| crystal | space group | case | method | remark | result | measured |
|---|---|---|---|---|---|---|
| CdSrOTe | P63mc | on the lattice of SrZnOTe | HSE | - | computed direct band gap 2.304 eV | - |
| SrRaBr4 | R-3m | - | M08-SO | - | computed direct band gap 6.691 eV | - |
| Zn3LiRbO4 | Cm | - | GGA-PBEsol | - | static k value 11.3 | - |
| InAl4Sb5 | I-4 | - | MACE-MPA-0 (machine-learned potential) | - | formation enthalpy -0.16 eV atom⁻¹ | - |
| SiS2 | Pna21 | - | HSE06+BSE | - | ground-state direct-exciton binding energy 0.539 eV; BSE refractive index at 589 nm 2.479 | - |
| Sc2HfSe4 | Cmmm | on the lattice of Sc2HfS4 | r²SCAN | - | density of states within about 0.2 eV of the Fermi energy 0.409 states/eV per atom | - |
| ZnCo4Cr3 | R-3m | - | r²SCAN | - | lowest zone-center optical phonon frequency (negative if imaginary) 144.9 cm-1 | - |
| V2AlC MAX phase | P63/mmc | -1.5% biaxial strain in the (11-20) plane | HSE | - | computed bandgap energy 0.00 eV | unstrained V2AlC (MAX phase, P63/mmc): band gap = 0 eV (a metal, no gap) |
| GaZnPdRh | P4mm | - | GGA-PBEsol | - | elastic stiffness c13 165.0 GPa; elastic stiffness c33 228.2 GPa; elastic stiffness c44 88.06 GPa; isotropically averaged Drude plasma energy 5.360 eV; unscreened plasma energy in the basal plane 5.681 eV; product of resistivity and electron mean free path, averaged over directions 13.29 10⁻¹⁶ Ω m² | - |
| TiMnAlGa | I4/mmm | - | PBEsol+DMFT | - | computed bandgap energy 0.00 eV | - |
| NaCa2PO | P4/mmm | - | SOGGA | - | elastic stiffness c13 18.56 GPa; elastic stiffness c33 147.2 GPa; elastic stiffness c44 40.19 GPa; polycrystalline Poisson's ratio ν (Hill average) 0.193; longitudinal sound velocity vl (polycrystalline) 7.044 km/s; shear sound speed (polycrystalline) 4.344 km/s | - |
| NbBiO4 | I41/a | - | SevenNet-0 (machine-learned potential) | - | formation enthalpy -2.09 eV atom⁻¹ | - |
| Ga2BaH6 | R3m | - | GAM | - | relative permittivity εr (electronic contribution, averaged over directions) 3.965; n_avg (long-wavelength limit, mean over directions) 1.991; double refraction (ne − no) -0.101 | - |
| zinc-blende ZnSe | F-43m | - | HSE | - | computed bandgap energy 2.43 eV | band gap = 2.82 eV |
| Mg3Zn3S5Se | P3m1 | - | PET-OMAD-S (machine-learned potential) | - | formation enthalpy -1.08 eV atom⁻¹ | - |
| orthorhombic tridymite (SiO2) | C2221 | at 1.5 GPa | HSE | - | lattice parameter a 4.865 Å; unit-cell parameter b 8.769 Å; cell length c 8.113 Å; crystal density 2.306 g/cm^3; mean NN distance 1.603 Å; shortest O–neighbor distance in the first coordination shell 1.598 Å | SiO2 (C2221): a = 5.034, b = 8.755, c = 8.212 Å (diffraction, on the paper's own axes); SiO2 (α-tridymite, C2221) at ambient pressure: density = 2.26 g/cm³ |
| W3Ir | Pm-3n | - | r²SCAN | - | polycrystalline Poisson's ratio ν (Hill average) 0.313; longitudinal sound velocity vl (polycrystalline) 5.156 km/s; shear sound speed (polycrystalline) 2.691 km/s; Debye temperature ΘD from the average sound velocity 358.6 K | - |
| NiRu2Y3 | P4/mmm | +1% biaxial strain in the (110) plane | HSE | - | computed bandgap energy 0.00 eV | - |
| CdCaBr2 | R-3m | - | GGA-PBEsol | - | hole effective mass mh* harmonically averaged over directions 0.811 m0; shear modulus (VRH average) 4.10 GPa; Young's modulus (Voigt–Reuss–Hill average) 10.41 GPa; elastic stiffness c11 23.07 GPa; elastic stiffness c12 5.13 GPa | - |
| MgK2H3F | Immm | +2% biaxial strain in the (001) plane, other dimensions held | r2SCAN+D3(BJ) | - | static k value 7.2 | - |
| SnCa2Se3 | P-3m1 | - | r²SCAN | - | volume per atom 26.9 Å³/atom | - |
| GaTaHf | P4/nmm | - | GGA-PBEsol | without LO-TO splitting | highest Γ-point phonon frequency 223 cm-1 | - |
| Cd6S5Se | P3m1 | - | Stillinger-Weber (force field) | - | elastic stiffness c44 36.97 GPa; polycrystalline Poisson's ratio ν (Hill average) 0.229; longitudinal sound velocity vl (polycrystalline) 4.745 km/s; shear sound speed (polycrystalline) 2.815 km/s; Debye temperature ΘD from the average sound velocity 316.1 K | - |
| CdSrBaAs2 | Cmc21 | on the lattice of BaSrMgAs2 | GGA-PBEsol | doubtful | relative permittivity εr (electronic contribution, averaged over directions) 11.04; n_avg (long-wavelength limit, mean over directions) 3.322 | - |
| La4SiSeS2 | P2/m | - | HSE | doubtful: it includes the strain energy of another functional's geometry | formation enthalpy -1.97 eV atom⁻¹ | - |
| Ru2Si3 | I4/mmm | on the lattice of Ru2Al3 | GGA-PBEsol | without LO-TO splitting | highest Γ-point phonon frequency 366 cm-1 | - |
| TiZrSi4 | C2/m | - | GGA-PBEsol | - | volume per atom 15.0 Å³/atom | - |
| BaPt2Au4 | I4/mmm | - | GGA-PBEsol | - | volume per atom 19.2 Å³/atom | - |
| Ga2AlAg3O6 | C2/m | - | vdW-DF2 | - | volume per atom 13.1 Å³/atom | - |
| RbK2OBr | P4/mmm | - | GGA-PBEsol | doubtful | lowest zone-center optical phonon frequency (negative if imaginary) 25.01 cm-1 | - |
| CuAuLa2 | Fm-3m | - | MACE-MPA-0 (machine-learned potential) | - | bulk elastic modulus 56 GPa | - |
| Ti2ZnMg3O8 | R-3m | - | GGA-PBEsol | - | lowest zone-center optical phonon frequency (negative if imaginary) 137.8 cm-1; relative permittivity εr (electronic contribution, averaged over directions) 4.144; n_avg (long-wavelength limit, mean over directions) 2.036; double refraction (ne − no) -0.072 | - |